crystal; symmetry; case; theory; remark; result; experiment
Ag12Ge6OS12; P1; -; r2SCAN; -; "crystal density 5.28 g/cm3; formation energy ΔE_cp relative to the most competing phases 26 meV per atom; atomization energy per atom 3.39 eV/atom"; -
orthorhombic BaPbS2; Amm2; -; DD-RSH-CAM with spin-orbit coupling; -; calculated E_g 2.62 eV; -
Li2Co3Al4; I4/mmm; (001) surface; r2SCAN; -; work function φ 3.07 eV; -
BaAl2Te4; Fddd; (110) surface; r²SCAN+rVV10; may be polar; γ_surf 0.50 J m⁻²; -
trigonal GaAl5O9; P3c1; -; an optimally tuned hybrid with spin-orbit coupling; -; calculated E_g 8.80 eV; -
tetragonal Y4TaN5; I4; -; r2SCAN; -; cell volume per atom 13.7 Å3/atom; -
half-Heusler HfPtSn; -; -; r²SCAN+rVV10; -; "crystal density 12.93 g/cm3; formation energy ΔE_cp relative to the most competing phases -221 meV per atom; atomization energy per atom 6.51 eV/atom"; -
SnV2O6; C2/m; -; r2SCAN; -; "crystal density 4.07 g/cm3; atomization energy per atom 5.53 eV/atom"; -
tetragonal CsPd4Zn2As2; P4/mmm; -; r²SCAN+rVV10; -; specific surface energy of the easiest face in its most favourable termination 0.44 J m⁻²; -
orthorhombic Ba5Ga2 (211) surface; Ibam; -; RPBE; on (211), next to Ba and Ga; "dissociative adsorption barrier of gas-phase N2 (RPBE) 0.13 eV; dissociation barrier of adsorbed N2 (RPBE) 1.02 eV; dissociative chemisorption energy of N2 with fragments on neighbouring sites at the RPBE level -1.69 eV"; -
tetragonal Cs2NaTaTe4; I-42m; -; r²SCAN+rVV10; -; net spin moment 0.00 μ_B/atom; -
K2Ca6As; P-3m1; -; r²SCAN+rVV10; -; "crystal density 1.56 g/cm3; formation energy ΔE_cp relative to the most competing phases 122 meV per atom; atomization energy per atom 2.29 eV/atom; total DOS at the Fermi energy 0.67 per eV per atom"; -
triclinic Mn13Si2; P-1; -; r2SCAN; -; calculated E_g 0.00 eV; -
HfSb6SiTe12; P3m1; -; r²SCAN+rVV10; -; formation energy from the elements -0.20 eV/atom; -
triclinic Sr7Cu16MnO24; P1; -; r²SCAN+U; -; formation energy from the elements -1.51 eV/atom; -
rhombohedral Ni13RuO14; R-3; -; r²SCAN+U; -; incompressibility 214 GPa; -
triclinic CaTh4(AsO4)6; P1; -; r2SCAN; -; cell volume per atom 15.1 Å3/atom; -
tetragonal LiGdSi2N4; I-4; -; r2SCAN; the magnetic order is undecided; net spin moment 0.88 μ_B/atom; -
orthorhombic NbWO5; Pnma; -; r²SCAN+U; -; net spin moment 0.00 μ_B/atom; -
monoclinic La2TeO6; P21; -; r2SCAN; -; incompressibility 83 GPa; -
monoclinic Rh3Bi4; C2/m; -; r²SCAN+rVV10; -; incompressibility 98 GPa; -
rhombohedral Cs3B2C6; R-3m; -; r²SCAN+rVV10; -; cell volume per atom 32.8 Å3/atom; -
tetragonal Li2CdGeO4; I-42m; -; r2SCAN; -; cell volume per atom 11.4 Å3/atom; Li2CdGeO4 (Pmn21): volume 11.65 Å³/atom (diffraction)
tetragonal Pr7O8Te2; I4mm; -; r²SCAN+rVV10; -; incompressibility 49 GPa; -